First-principles data

compound; space group; functional; remark; result; experimental value
BaLa2PdO5; P4/mbm; r2SCAN meta-GGA; -; computed least direct gap 2.81 eV; -
Sr6CdZr(BO3)6; R-3; HSE06 hybrid DFT; -; "computed least direct gap 5.99 eV; computed band gap with spin-orbit coupling 5.92 eV"; -
LaBi3Te6; P21/m; HSE06 hybrid DFT; -; computed least direct gap 1.13 eV; -
Pb2WO5; P2_1/c; HSE06 hybrid DFT; -; computed least direct gap 3.89 eV; Pb2WO5 (C2/c): band gap 3.4 eV (powder, UV/Vis reflectance edge)
Na2VS2F; P-3m1; HSE06 hybrid DFT; -; computed least direct gap 1.61 eV; -
CaGa2S4; R-3m; HSE06 hybrid DFT; -; "computed least direct gap 1.75 eV; computed band gap with spin-orbit coupling 1.72 eV"; CaGa2S4 (orthorhombic, Fddd): band gap 4.2 eV
Cu2Ta4O11; C2/c; HSE06 hybrid DFT; -; computed least direct gap 2.77 eV; -
BiNiO(AsO4); P-1; HSE06 hybrid DFT; -; "computed least direct gap 4.37 eV; computed band gap with spin-orbit coupling 4.24 eV"; -
Al2HfO5; Cmcm; HSE06 hybrid DFT; -; computed least direct gap 6.82 eV; -
HgZnSi2P4; I-4; HSE06 hybrid DFT; -; "computed least direct gap 2.24 eV; computed band gap with spin-orbit coupling 2.20 eV"; -
Na2SO3 (sodium sulfite); P-3; HSE06 hybrid DFT; -; computed least direct gap 6.72 eV; -
Ag3FeV2O8; C2/c; HSE06 hybrid DFT; -; "computed least direct gap 3.05 eV; density 5.52 g/cm³; energy above competing phases 3 meV/atom"; -
KMgP; P4/nmm; HSE06 hybrid DFT; -; "computed least direct gap 2.54 eV; density 2.09 g/cm³; energy above competing phases -164 meV/atom"; -
chalcopyrite cadmium germanium phosphide; I-42d; HSE06 hybrid DFT; -; "computed least direct gap 1.68 eV; computed band gap with spin-orbit coupling 1.67 eV; density 4.56 g/cm³; energy above competing phases -13 meV/atom"; band gap 1.8 eV (0 K), band gap 1.72 eV (chalcopyrite), density 4.48 g/cm³ (chalcopyrite)
Sc4C3; I-43d; HSE06 hybrid DFT; -; computed least direct gap 0.97 eV; -
Sr3Sc4O9; R32; r2SCAN meta-GGA; -; computed least direct gap 4.11 eV; -
Mg2Te3O8; C2/c; HSE06 hybrid DFT; -; "computed least direct gap 4.96 eV; density 4.84 g/cm³; energy above competing phases -28 meV/atom"; -
La3YO6; R-3; HSE06 hybrid DFT; -; "computed least direct gap 5.40 eV; density 5.75 g/cm³; energy above competing phases 1 meV/atom"; -
Nd2O3 (neodymium oxide); P-3m1; HSE06 hybrid DFT; 4f levels left out; computed least direct gap 5.67 eV; Nd2O3 (Ia-3): optical gap 4.8 eV (give or take 0.1, at an unstated temperature, by spectroscopic ellipsometry, on an epitaxial film)
TmOF; P2_1/c; HSE06 hybrid DFT; 4f levels left out; computed least direct gap 6.78 eV; -
MgCd2Se3; Cmc2_1; r²SCAN+rVV10; -; computed least direct gap 1.79 eV; -
BaZnOSe; Cmcm; HSE06 hybrid DFT; -; computed least direct gap 3.01 eV; -
takedaite (calcium orthoborate); -; r²SCANh; -; "computed least direct gap 6.57 eV; density 3.14 g/cm³; energy above competing phases -54 meV/atom"; density 3.1 g/cm³ (takedaite, measured specific gravity)
BeAu2SiTe4; I-4; HSE06 hybrid DFT; -; computed least direct gap 1.04 eV; -
SrO3; Aea2; HSE06 hybrid DFT; -; computed least direct gap 4.48 eV; -
CsAlO2 (cesium aluminate); Fd-3m; r²SCAN0; -; "computed least direct gap 7.58 eV; density 4.84 g/cm³; energy above competing phases -166 meV/atom"; -
NdCuTe2; P21/c; HSE06 hybrid DFT; 4f levels left out; "computed least direct gap 1.17 eV; computed band gap with spin-orbit coupling 0.94 eV"; -
Zn2GeSe4; I-4; HSE06 hybrid DFT; -; "computed least direct gap 2.02 eV; computed band gap with spin-orbit coupling 1.88 eV"; -
CdPt3O6; Cmmm; HSE06 hybrid DFT; -; computed least direct gap 1.21 eV; -
Cd6SnO8; Fm-3m; HSE06 hybrid DFT; -; computed least direct gap 1.44 eV; -
In2AsP; P-4m2; HSE06 hybrid DFT; -; computed least direct gap 0.89 eV; -
Y3SbO7; Cmcm; HSE06 hybrid DFT; -; "computed least direct gap 5.13 eV; computed band gap with spin-orbit coupling 4.86 eV"; -